First-principles data

[r2SCAN+U] Mn₃Na₂Cl₈ in #166, at 300 K: lattice thermal conductivity (a) = 1.7 W/(m K), lattice thermal conductivity (b) = 1.7 W/(m K), lattice thermal conductivity (c) = 1.1 W/(m K)
[r2SCAN+U] nickel(II) metavanadate in #2, at 300 K: lattice thermal conductivity (a) = 6.2 W/(m K), lattice thermal conductivity (b) = 5.5 W/(m K), lattice thermal conductivity (c) = 5.9 W/(m K)
[r²SCAN] La₂SiO₄Te in #57, at 600 K: lattice thermal conductivity (a) = 1.5 W/(m K), lattice thermal conductivity (b) = 1.6 W/(m K), lattice thermal conductivity (c) = 1.2 W/(m K)
[r2SCAN+U] åkermanite-type CoSr₂Si₂O₇, at 600 K: lattice thermal conductivity = 1.3 W/(m K), isotopically pure lattice thermal conductivity = 1.3 W/(m K), lattice thermal conductivity in 100 nm grains = 1.2 W/(m K), lattice thermal diffusivity = 0.50 mm²/s, isochoric heat capacity = 2.67 MJ/(m³ K), heat capacity weighted anharmonic linewidth percent of frequency = 7.9
[r²SCAN] BiGd₃O₃ in #12, at 600 K: lattice thermal conductivity = 1.3 W/(m K), isotopically pure lattice thermal conductivity = 1.3 W/(m K), lattice thermal conductivity in 100 nm grains = 1.1 W/(m K), lattice thermal diffusivity = 0.65 mm²/s, isochoric heat capacity = 2.04 MJ/(m³ K), heat capacity weighted anharmonic linewidth percent of frequency = 6.9
[r2SCAN+U] Ba₂CoAs₂O₈ in #2, at 600 K: lattice thermal conductivity = 1.2 W/(m K), isotopically pure lattice thermal conductivity = 1.2 W/(m K), lattice thermal conductivity in 100 nm grains = 1.0 W/(m K), lattice thermal diffusivity = 0.50 mm²/s, isochoric heat capacity = 2.32 MJ/(m³ K), heat capacity weighted anharmonic linewidth percent of frequency = 7.9
[r2SCAN+rVV10] AgAlGeTe4 in I-4, at 600 K: lattice thermal conductivity = 1.2 W/(m K), isotopically pure lattice thermal conductivity = 1.2 W/(m K), lattice thermal conductivity in 100 nm grains = 0.85 W/(m K), lattice thermal diffusivity = 0.88 mm²/s, isochoric heat capacity = 1.32 MJ/(m³ K), heat capacity weighted anharmonic linewidth percent of frequency = 3.8
[r2SCAN+rVV10] Sr₄PBr₅ in #12, at 300 K: lattice thermal conductivity (a) = 1.0 W/(m K), lattice thermal conductivity (b) = 1.8 W/(m K), lattice thermal conductivity (c) = 0.75 W/(m K)
[r2SCAN+U] MnAs2O6 in P-31m, at 300 K: lattice thermal conductivity = 14 W/(m K), isotopically pure lattice thermal conductivity = 14 W/(m K), lattice thermal conductivity in 100 nm grains = 9.8 W/(m K), lattice thermal diffusivity = 5.3 mm²/s, isochoric heat capacity = 2.73 MJ/(m³ K), heat capacity weighted anharmonic linewidth percent of frequency = 1.0
[r²SCAN] ScSi₄B₁₈C in #12, at 600 K: lattice thermal conductivity (a) = 8.2 W/(m K), lattice thermal conductivity (b) = 4.7 W/(m K), lattice thermal conductivity (c) = 7.6 W/(m K)
[r2SCAN+U] CrMgAgF₆ in #163, at 300 K: lattice thermal conductivity (a) = 2.6 W/(m K), lattice thermal conductivity (b) = 2.6 W/(m K), lattice thermal conductivity (c) = 1.2 W/(m K)
[r2SCAN+rVV10] MnPS3 in C2/m, at 300 K: lattice thermal conductivity = 5.0 W/(m K), isotopically pure lattice thermal conductivity = 5.0 W/(m K), lattice thermal conductivity in 100 nm grains = 3.0 W/(m K), lattice thermal diffusivity = 2.9 mm²/s, isochoric heat capacity = 1.74 MJ/(m³ K), heat capacity weighted anharmonic linewidth percent of frequency = 1.9 [experiment: thermal conductivity = 1.1 W/(m K) (single crystal, along c, 300 K, time-resolved magneto-optical Kerr effect)]